Simulation summary

| Compound | Space group | Functional | Remark | Result | observed |
|---|---|---|---|---|---|
| ThGeP2N6 | P1 | r²SCAN | - | magnetic moment per atom 0.0 μB per atom | - |
| BiRhO3 | R3c | HSE | - | computed E_gap 2.0 eV | BiRhO3 (Pnma): band gap 1.3 eV (powder, diffuse reflectance) |
| barium titanium sulfide (BaTiS3) | Cmc21 | HSE | - | computed Eg (direct) 0.52 eV | BaTiS3 (quasi-1D hexagonal, P63cm): band gap 0.28 eV (optical absorption) |
| LaNi2Si2 | I4/mmm | r²SCAN | - | magnetic moment per atom 0.0 μB per atom | - |
| SrGaAl | Pnma | r²SCAN | - | magnetic moment per atom 0.0 μB per atom | - |
| NpHfN2 | R-3m | DFT-LDA | - | TDDFT absorption depth at 30.4 nm 9.1 nm; TDDFT absorption depth at 58.4 nm 8.7 nm; TD-DFT reflectivity R at λ = 30.4 nm 2.48 %; TD-DFT reflectivity R at λ = 58.4 nm 8.8 % | - |
| LiCoAs | P4/nmm | r²SCAN | - | ρ 5.44 g cm⁻³; energy relative to competing phases -9 meV atom⁻¹; N(EF) 0.54 per eV per atom | - |
| LiLaF4 | Amm2 | r²SCAN | - | ρ 4.20 g cm⁻³; cohesive energy 5.43 eV/atom | - |
| NaAlSe2 | I-42d | r2SCAN+rVV10 | without LO-TO splitting | ω_max(Γ) 386 1/cm | - |
| NaNbO2F2 | Pc | r²SCAN | - | ρ 3.88 g cm⁻³; energy relative to competing phases 38 meV atom⁻¹; cohesive energy 5.55 eV/atom | - |
| Pd2OCl2 | I41/amd | HSE | - | magnetic moment per atom 0.0 μB per atom | - |
| MgGa2GeO6 | R3 | HSE | - | V/N 10 Å³/atom | - |